Within r2SCAN0, CaAlSiO4F (C2/c) is found to have a calculated min. direct gap of 8.58 eV, a density of 3.49 g/cm³ and an energy relative to the most stable decomposition products of -1 meV atom⁻¹. MgHgZn2S4 (I-4) was studied in DFT-HSE06, where its average volume per atom equals 22 Å^3/atom. Within r2SCAN+rVV10, SmPdHg (P-62m) (remark: 4f moments left out) is found to have a net spin moment of 0.0 μB/atom. Within DFT-HSE06, Na2ZnBr4 (Pnma) is found to have an average volume per atom of 31 Å^3/atom. Experimentally, it has a volume of 29.81 Å³/atom (diffraction). YIr2P (Pnma) was studied in DFT-r2SCAN, where its net spin moment equals 0.0 μB/atom. pyrite-type MgSe2 was studied in DFT-HSE06, where its calculated min. direct gap equals 2.83 eV. Within DFT-HSE06, Li2SnSiS4 (I-42m) is found to have a calculated min. direct gap of 2.57 eV. Within HSE06 with spin-orbit coupling, on the junction's k-mesh, Na4Ba3P4 (Immm) is found to have a calculated junction material's electronic gap including spin–orbit effects of 0.92 eV. Ti4CuN2 (Cmcm) was studied in DFT-r2SCAN, where its density equals 5.60 g/cm³, its energy relative to the most stable decomposition products equals 0 meV atom⁻¹, its E_coh equals 5.85 eV atom⁻¹ and its DOS at the Fermi level equals 0.49 per eV per atom. Within DFT-PBEsol, B2 FeCo (Pm-3m) is found to have a phonon-limited resistivity along the most conductive direction at room temperature of 2.36 μΩ-cm, a mean current spin polarization ⟨P⟩ (e-ph scattering only) of 94 %, an absolute value of the average spin polarisation of the phonon-limited current of 94 % and a largest phonon-limited transport spin polarisation along any direction of 94 %. Within DFT-r2SCAN, Nd5Co2O12 (C2/m) is found to have an average volume per atom of 14 Å^3/atom. chalcopyrite BeSiAs2 (I-42d) (temperature: 300, grain: 50, mass of: Be, mass: 65.0) was studied in Boltzmann equation in r2SCAN, with Be's mass set to 65, where its r2SCAN Boltzmann-transport lattice thermal conductivity κ_lat at room temperature, averaged over x, y and z, with the mass of one element artificially changed equals 44.81 W/(m·K), its maximum directional κL at room temperature from the r2SCAN phonon Boltzmann transport equation with one element's mass modified equals 45.53 W/(m·K), its smallest principal component of the lattice thermal conductivity tensor at room temperature from the Boltzmann transport equation with r²SCAN and a modified mass for one element equals 43.35 W/(m·K), its lattice thermal conductivity anisotropy κ_max/κ_min at room temperature with one element's mass changed (BTE, r2SCAN) equals 1.05, its orientationally averaged lattice thermal conductivity κl at room temperature with monoisotopic elements and mass substitution on one species (Peierls–Boltzmann equation, r2SCAN) equals 44.97 W/(m·K) and its mean phonon Γ/ω at room temperature (r2SCAN BTE, atomic mass of one species altered) equals 0.32 %. La2Zr2O5S2 (I4/mmm) was studied in an independent-particle absorption spectrum (r2SCAN, shifted to HSE06's gap), where its calculated absorption onset relative to the band gap equals 0.71 eV, its Δn at 589 nm equals 0.015 and its 589 nm refractive index equals 2.27. Within DFT-HSE06, Na2Al2(PO4)2(SO4) (Cc) is found to have a calculated Eg of 7.3 eV. Within DD-RSH-CAM with spin-orbit coupling, MgZn3S4 (P-43m) is found to have a calculated Eg of 4.4 eV. Measurements on Zn0.75Mg0.25S (alloy, P63mc) find a band gap of 3.95 eV (film, 300 K, optical transmission). Within r2SCAN+rVV10, AgGe2Te3 (Immm) is found to have an average volume per atom of 25 Å^3/atom.